Computed values

At the PBEsol level, β-Sn (space group I41/amd) shows a ρ(300 K) of 10 micro-ohm cm. In the lab, it shows a resistivity of 12 μΩ cm (metallic).
At the PBEsol level, B2 RhY (space group Pm-3m) (remark: doubtful) shows a ρ(300 K) of 7 micro-ohm cm.
At the PBEsol level, IrSn2 intermetallic (space group Fm-3m) shows a ρ(300 K) of 16 micro-ohm cm.
At the PBEsol level, Ir2RhPt intermetallic (space group I4/mmm) shows a ρ(300 K) of 7 micro-ohm cm.
At the PBEsol level, PdTe2 (space group P-3m1) (at 3 GPa) shows a ρ(300 K) of 14 micro-ohm cm. Experimentally, PdTe2 (CdI2 type, P-3m1) at ambient pressure has a resistivity of 60 μΩ cm (ceramic, 300 K, electrical resistivity).
At the PBEsol level, WMoCuAl5 (space group P4/mmm) (remark: doubtful) shows a ρ(300 K) of 24 micro-ohm cm.
According to r2SCAN, Na (space group Im-3m) has a ρ(300 K) of 3 micro-ohm cm. As measured, it has a resistivity of 4.2 μΩ cm (273 K, printed as conductivity).
At the PBEsol level, Nb2CP (space group P63/mmc) shows a ρ(300 K) of 16 micro-ohm cm.